DFT results

Within DFT (PBEsol), WYN3 [Pm, no. 6] is found to have a B0 of 138 GPa.
Mg2Sb2SeS3I2 [Cm, no. 8] was studied in vdW-DF, where its E_f equals -1.0 eV atom⁻¹.
Within r²SCAN+D3(BJ), Cu2BeGeTe3Se [P1, no. 1] is found to have an enthalpy of mixing ΔH_mix from the I-4 end members BeCu2GeTe4 and BeCu2GeSe4 of 12.39 meV/atom.
SnIn2CdN4 [I-42m, no. 121] was studied in HSE06 hybrid DFT, where its effective mass of electrons equals 0.06 m₀.
Within DFT (PBEsol), Cd4SSe2Te [C2/m] is found to have an E_f of -0.4 eV atom⁻¹.
GaSb3STe5 [R3m] (at 2 GPa) was studied in r²SCAN+rVV10 (remark: without LO-TO splitting), where its ω_max(Γ) equals 224 cm^-1.
Within SevenNet-0 (machine-learned potential), NbW2CN2 [Cm] is found to have a Voigt–Reuss–Hill shear modulus of 119.3 GPa, a VRH-averaged elastic modulus E of 319.5 GPa, an isotropic Poisson ratio (VRH) of 0.339, an isotropic aggregate VP of 6.152 km s⁻¹, a transverse sound velocity vt of the polycrystalline aggregate of 3.036 km s⁻¹ and a Debye temperature from elastic constants of 460.4 K.
TiHfGeSi3 [C2, no. 5] was studied in DFT (PBEsol), where its calculated band gap equals 0.0 eV.
Within PET-OMat-S (machine-learned potential), Sn3Co6TiZr2 [Immm, no. 71] is found to have a frequency of the lowest Γ-point optical mode (negative values denote imaginary frequencies) of 102.9 cm^-1.
B4AsP3 [P-43m, no. 215] was studied in r2SCAN meta-GGA, where its harmonic mean of the directional hole effective masses equals 0.260 m₀, its Voigt–Reuss–Hill shear modulus equals 164.3 GPa, its VRH-averaged elastic modulus E equals 369.0 GPa, its frequency of the highest optical mode at Γ in the computed cell equals 796.4 cm^-1, its enthalpy of mixing ΔH_mix from the F-43m end members BP and BAs equals 12.43 meV/atom and its isotropic Poisson ratio (VRH) equals 0.123.
Within CHGNet 0.3.0+D3(BJ) (machine-learned potential), SiH3I [Pmn21] (at 1.5 GPa) is found to have a mean atomic volume of 15 Å³/atom. Measurements on SiH3I (P21/c) at ambient pressure find a volume of 19.59 Å³/atom (diffraction).
Within DFT-LDA, Co3TlAl2 [P4/mmm] is found to have a mean density of states in a window of roughly ±0.2 eV centred on EF of 0.490 states/eV per atom, a Voigt–Reuss–Hill shear modulus of 90.32 GPa, a VRH-averaged elastic modulus E of 232.7 GPa, an elastic constant C11 of 309.2 GPa, an elastic constant C12 of 115.3 GPa and an elastic constant C13 of 133.9 GPa.
Within PET-OMAD-S (machine-learned potential), CdCu2GeS2Se2 [C2, no. 5] is found to have a B0 of 70 GPa.
Within r2SCAN meta-GGA, CuPN2 [I-42d] (+1.6% uniaxial strain along [001]) is found to have a ΔE vs. the undeformed cell of 1.637 meV/atom and a σ (uniaxial, tension positive) of 3.633 GPa.
Mg3Hg3S5Te [P3m1, no. 156] was studied in DFT (PBEsol), where its elastic constant C44 equals 12.53 GPa, its isotropic Poisson ratio (VRH) equals 0.374, its isotropic aggregate VP equals 3.730 km s⁻¹, its transverse sound velocity vt of the polycrystalline aggregate equals 1.675 km s⁻¹ and its Debye temperature from elastic constants equals 191.6 K.
AlPtTa [Imma, no. 74] was studied in HSE06 hybrid DFT, where its frequency of the lowest Γ-point optical mode (negative values denote imaginary frequencies) equals 60.65 cm^-1.